Calculated properties

Q: What does r²SCAN+rVV10 give for orthorhombic Cu3 Se1 Te2 (Cmcm)?
A: The mean atomic volume is 23.2 Å³/atom.

Task: estimate the r²SCAN+rVV10 result for rhombohedral Ag1 Bi1 Cl6 K2 (R3).
Answer: mean atomic volume 28.7 Å³/atom

Q: What does HSE06 hybrid DFT give for LiSrSb (Pnma)?
A: The mean atomic volume is 27.4 Å³/atom.
In the lab, it shows a volume of 27.29 Å³/atom (diffraction).

Task: estimate the r2SCAN meta-GGA result for stannite copper manganese tin selenide.
Answer: mean atomic volume 23.7 Å³/atom

Task: estimate the GGA-PBE result for tetragonal Be2 Pt1 (I4/mmm).
Answer: mean atomic volume 10.6 Å³/atom

Q: What does r²SCAN+rVV10 give for CaB6N6H2 (P3)?
A: The mean atomic volume is 11.0 Å³/atom.

Q: What does r2SCAN meta-GGA give for MoBe2C2 (P63/mmc)?
A: The mean atomic volume is 8.1 Å³/atom.

Task: estimate the r2SCAN meta-GGA result for YRh4Be6 (P-6m2).
Answer: mean atomic volume 12.3 Å³/atom

Q: What does r2SCAN meta-GGA give for trigonal Au1 Ge1 Th1 (P3m1)?
A: The mean atomic volume is 23.0 Å³/atom.

Task: estimate the r²SCAN+rVV10 result for rhombohedral Se5 Sr1 Y4 (R3̄m).
Answer: mean atomic volume 24.7 Å³/atom

Q: What does r²SCAN+rVV10 give for tetragonal Cu1 Ge1 In1 S4 (I4̄)?
A: The mean atomic volume is 21.2 Å³/atom.

Task: estimate the HSE06 hybrid DFT result for monoclinic In1 S3 (C2).
Answer: mean atomic volume 29.4 Å³/atom

Q: What does r²SCAN+rVV10 give for trigonal SbTeI (antimony telluroiodide) (P3m1)?
A: The mean atomic volume is 36.4 Å³/atom.
In experiments on SbTeI (C2/m), the volume is 34.63 Å³/atom (diffraction).

Q: What does r2SCAN meta-GGA give for cubic Pa1 Tc2 Th1 (Fm3̄m)?
A: The mean atomic volume is 21.4 Å³/atom.

Task: estimate the r2SCAN meta-GGA result for Li2IrGe (F-43m).
Answer: mean atomic volume 12.9 Å³/atom

Q: What does r2SCAN meta-GGA give for orthorhombic B1 Ca1 Si1 (Immm)?
A: The mean atomic volume is 16.1 Å³/atom.

Q: What does r²SCAN+rVV10 give for rhombohedral F12 H6 K3 Rh1 (R3̄)?
A: The mean atomic volume is 12.0 Å³/atom.

Task: estimate the r²SCAN+rVV10 result for tetragonal Na2 O4 P1 Rb1 (I4̄2m).
Answer: mean atomic volume 14.3 Å³/atom

Q: What does r2SCAN meta-GGA give for thiogallate-type cadmium aluminum selenide?
A: The mean atomic volume is 26.1 Å³/atom.
As measured, it has a volume of 25.20 Å³/atom (diffraction).

Q: What does r²SCAN+rVV10 give for beta-CsBiS₂ (P2₁/c)?
A: The mean atomic volume is 34.5 Å³/atom.

Q: What does r2SCAN meta-GGA give for trigonal Ba1 Cd1 H1 Sb1 (P3m1)?
A: The mean atomic volume is 26.1 Å³/atom.

Task: estimate the r2SCAN meta-GGA result for orthorhombic P1 Rh1 Y3 (Cmcm).
Answer: mean atomic volume 24.9 Å³/atom

Task: estimate the r2SCAN meta-GGA result for ZrPdSn (F-43m).
Answer: mean atomic volume 21.4 Å³/atom
As measured, ZrPdSn (F-43m) has a volume of 21.05 Å³/atom (diffraction).

Task: estimate the r2SCAN meta-GGA result for Mg2PtGa (Fm-3m).
Answer: mean atomic volume 16.6 Å³/atom